Compound	Symmetry	Case	Theory	Remark	Result	observed
ruthenium tetroxide (RuO4)	C2/c	at 3 GPa	DSH	-	calculated band gap 4.93 eV	-
DyPo	R-3m	-	PBEsol	-	calculated band gap 0.00 eV	-
ZnRh7	Fm-3m	-	PBEsol	without LO-TO splitting	top zone-centre optical mode 264 cm^-1	-
SrScIr2Ga2	P-3m1	-	vdW-DF2	-	lowest optical phonon frequency at Γ (imaginary shown as negative) 56.89 cm^-1	-
tin carbide (SnC)	P-6m2	-	PET-MAD-S 1.6 (machine-learned potential)	-	energy relative to the R3m phase 893.1 meV atom⁻¹	-
SrLaRu2Ge2	P4mm	+2.25% shear strain between [100] and [001]	v2-sregTM	-	density of electronic states g(E) within roughly 0.2 eV on either side of the Fermi level 0.750 states/eV per atom	-
Cs2ZrI3Cl3	Fmm2	-	LDA	-	calculated band gap 1.85 eV	-
Ta3TiO8	I-42m	-	WC	doubtful: the run may have ended in a false, metastable or unconverged electronic or spin state	net magnetization 0.06 μB/atom	-
NiFe	Pm-3m	-	MACE-MPA-0 (machine-learned potential)	-	formation enthalpy 0.06 eV/atom	-
In5BiSe9	Cm	-	rev-vdW-DF2	-	mean atomic volume 26.4 Å³/atom	-
SrRh2O6	P-31m	-	PBEsol	-	density of electronic states g(E) within roughly 0.2 eV on either side of the Fermi level 0.908 states/eV per atom; spin polarization P close to the Fermi level 8.41 %; G_VRH 37.28 GPa; modulus of elasticity (Hill average) 99.02 GPa; stiffness matrix element C11 211.7 GPa; stiffness matrix element C12 128.2 GPa	-
TaMoRu3Co3	P-4m2	+1.5% shear strain between [100] and [001]	WC	-	density of electronic states g(E) within roughly 0.2 eV on either side of the Fermi level 0.932 states/eV per atom	-
InAl3SbAs3	P3m1	+1% biaxial strain in the (0001) plane	PBEsol	-	mean atomic volume 26.1 Å³/atom	-
La2Au6Al	P-3m1	-	PBEsol	-	lowest optical phonon frequency at Γ (imaginary shown as negative) 43.73 cm^-1	-
K2Sb2SSe3	P1	-	SevenNet-l3i5 (machine-learned potential)	-	G_VRH 5.16 GPa; modulus of elasticity (Hill average) 13.42 GPa; ν_VRH 0.300; aggregate compressional wave velocity V_P 2.245 km/s; isotropic aggregate V_S 1.200 km/s; Θ_D (elastic) 122.9 K	-
CuCd2ScTe4	I-42m	-	r2SCAN	-	electron band mass 0.52 m_0	-
BiMoN2	R-3m	-	MACE-MPA-0 (machine-learned potential)	doubtful: it relaxed to a cell whose proportions differ from the given one's by over 8%	mean atomic volume 13.3 Å³/atom	-
C26H12F2N2O4	P21/c	at 0.5 GPa	HSE06+D3	-	longest H bond length in the first coordination shell 1.083 Å; relative volume variation -4.422 %	-
Ba2BiCl	R-3m	-	PBEsol	without LO-TO splitting	top zone-centre optical mode 108 cm^-1	-
titanium dioxide (TiO2)	Fd-3m	-	PBEsol	-	mean atomic volume 24.2 Å³/atom	TiO2 (P42/mnm): volume = 10.41 Å³/atom (diffraction)
K4ThO4	C2/m	-	HSE06	-	incompressibility 30 GPa	-
purple plague (AuAl2)	Fm-3m	-1% biaxial strain in the (111) plane	LDA	-	calculated band gap 0.00 eV	unstrained AuAl2 (Fm-3m): band gap = 0 eV (a metal, no gap)
TaRu2Al2Ge	I4/mmm	-	PET-OMat-S (machine-learned potential)	-	incompressibility 185 GPa	-
W2CoAl3	R-3m	-3% biaxial strain in the (0001) plane	BLYP	-	calculated band gap 0.00 eV	-